{"compound": "Fe2PtPd", "space_group": "P4/mmm", "system": "(110) surface, 7.7 Å film", "method": "PET-OMat-S (machine-learned potential)", "surface energy [J/m2]": 2.0}
{"compound": "cubic strontium titanate", "method": "PBE", "volume [Å³/atom]": 12, "measured": "volume = 11.91 Å³/atom (diffraction)"}
{"compound": "AlB4As5", "space_group": "R3m", "method": "PBEsol", "volume [Å³/atom]": 15}
{"compound": "Co3NiSi4", "space_group": "P21", "system": "(100) facet, 8.9 Å thick film", "method": "PBE", "surface energy [J/m2]": 2.2}
{"compound": "antifluorite potassium oxide", "space_group": "Fm-3m", "system": "(110) facet, 9.0 Å thick film", "method": "PBE+D3(BJ)", "remark": "doubtful: it includes the strain energy of another functional's geometry", "surface energy [J/m2]": 0.5}
{"compound": "Ga5P2As3", "space_group": "R3m", "system": "(11-20) surface, 4.0 Å film", "method": "LDA", "ionization energy [eV]": 5.5}
{"compound": "ordered Hf0.5Ti0.5", "space_group": "Cm", "system": "(010) facet, 6.1 Å thick film", "method": "PBEsol", "density of states within about 0.2 eV of the Fermi level [states/eV per atom]": 1.259}
{"compound": "MgGa3", "space_group": "P63/mmc", "system": "Cd substituting for Mg, 1 in 6", "method": "AM05", "density of states within about 0.4 eV of the Fermi level [states/eV per atom]": 0.402}
{"compound": "InAlAs2", "space_group": "P-3m1", "system": "Zn substituting for Al, 1 in 9", "method": "r2SCAN", "lattice constant a [Å]": 3.864, "lattice constant c [Å]": 6.404, "mean distance from the doped site to its 6 nearest neighbours [Å]": 2.687, "change in volume per atom [%]": 0.039}
{"compound": "Ba2SrTi3O9", "space_group": "Pm", "system": "neutral oxygen vacancy defect (Vac_O) (site 1 of 9), supercell size: 30 atoms, reference: pure elements", "method": "SevenNet-l3i5 (machine-learned potential)", "formation energy [eV]": 5.2}
{"compound": "SnGe2C3", "space_group": "Imm2", "system": "(010) facet, H-terminated 20.0 Å slab", "method": "HSE06@PBE", "ionization energy [eV]": 4.7}
{"compound": "ordered GeS1.5Se0.5", "space_group": "R-3m", "method": "LDA", "remark": "doubtful: differences from other cells or methods may come from unequal k-meshes, smearings or other settings", "shear modulus (Hill average) [GPa]": 28.63, "Young's modulus (Hill average) [GPa]": 73.62, "elastic constant C11 [GPa]": 96.21, "elastic constant C12 [GPa]": 36.77, "elastic constant C13 [GPa]": 33.15, "elastic constant C33 [GPa]": 117.9}
{"compound": "MgZnO2", "space_group": "P3m1", "system": "neutral O vacancy (site 5 of 6), 36-atom cell", "method": "PBEsol", "mean outward shift of the defect site's first shell of neighbours [Å]": -0.092, "largest shift of a host atom [Å]": 0.309}
{"compound": "Nb3V2N5", "space_group": "Amm2", "system": "(010) facet, 7.1 Å thick film", "method": "PBE", "density of states within about 0.2 eV of the Fermi level [states/eV per atom]": 0.563}
{"compound": "D019 trititanium aluminide", "system": "(0001) facet, 11.5 Å thick film", "method": "r2SCAN", "work function [eV]": 4.3}
{"compound": "CrTiZrN3", "space_group": "Imm2", "system": "(010) facet, 8.8 Å thick film", "method": "r2SCAN", "work function [eV]": 2.9}
{"compound": "AgGaBr4", "space_group": "C2/m", "system": "2D sheet, layer count 2", "method": "HSE06@PBE", "electron affinity [eV]": 4.6}
{"compound": "CaSn3Se4", "space_group": "Pm-3m", "method": "MACE-MPA-0+D3(BJ) (machine-learned potential)", "formation energy [eV/atom]": -0.9}
{"compound": "PdTaNbS6", "space_group": "Cm", "system": "neutral sulfur self-interstitial (S_i), supercell size: 27 atoms, reference: pure elements", "method": "LDA", "remark": "doubtful: it includes the strain energy of another functional's geometry", "formation energy [eV]": 0.8}
{"compound": "In2Ga2Sb3P", "space_group": "R3m", "method": "PBE", "remark": "doubtful: the cell and its end members may not have kept one structure", "energy of mixing from InGaP2 and InGaSb2 in the R3m structure [meV/atom]": 16.98}
{"compound": "TiMoS2Se2", "space_group": "P3m1", "system": "neutral sulfur on the selenium site (S_Se) (next to 3 Ti), cell size N_atoms = 24", "method": "GFN1-xTB (tight binding)", "remark": "doubtful: it relaxed to a cell whose proportions differ from the given one's by over 8%", "density of states within about 0.4 eV of the Fermi level [states/eV per atom]": 0.544}
{"compound": "rock-salt tin arsenide", "space_group": "Fm-3m", "system": "(001) facet, 14.3 Å thick film", "method": "PBEsol", "mean distance to the nearest neighbour [Å]": 2.783, "distance between the film's outermost nuclei [Å]": 11.38, "shortest distance between two atoms [Å]": 2.752}
{"compound": "Co4NiSi10", "space_group": "R-3m", "method": "LDA", "density of states within about 0.4 eV of the Fermi level [states/eV per atom]": 0.272}
{"compound": "InAl2P3", "space_group": "Imm2", "system": "neutral Al-on-In antisite, 30-atom cell, from the pure elements", "method": "MS2", "remark": "doubtful: it includes the strain energy of another functional's geometry", "formation energy [eV]": -1.0}